According to HSE03, Hf2IrAl5 (C2/m) has a computed Eg of 0.0 eV.
According to HSE, InScN2 (P-3m1) (P-3m1 site ordering, fraction of unlike pairs = 50%) has a computed Eg of 2.1 eV.
According to HSE, Pd2Si5GeP4 (P1) (uniaxial strain ∥ [010]: -4.5%, transverse dimensions constant) has a computed Eg of 0.5 eV.
According to r²SCAN, MgCdGe2As4 (P1) has a computed Eg of 0.7 eV.
According to HSE, Al7PSb6 (I-4m2) (uniaxially strained by +0.5% along [100]) has a computed Eg of 1.4 eV.
When HgI (I4/mmm) is measured, the band gap is 2.37 eV (at 300 K, by optical absorption, on a single crystal). According to DD-r²SCANH, HgI (I4/mmm) (ε_biax = -1% in the (001) plane) has a computed Eg of 2.5 eV.
At the BEEF-vdW level, Mn2Pd4InSn (R-3m) (NSP calculation) shows a computed Eg of 0.0 eV.
When unstrained LuIn3 (Pm-3m) is measured, the band gap is 0 eV (a metal, no gap). According to HSE, LuIn3 (Pm-3m) (on the lattice of NpIn3) has a computed Eg of 0.0 eV.
At the GW (G0W0@PBEsol) level, BeZnSeTe (P2221) shows a computed Eg of 2.4 eV.
At the r²SCANh level, In4Ga2Sb3As3 (P-4m2) shows a computed Eg of 0.4 eV.
According to HSE12s, VS (I41md) has a computed Eg of 0.0 eV.
According to HSE, Sn5S2SeTe2 (R-3m) (on the lattice of Ge5S2SeTe2) has a computed Eg of 0.0 eV.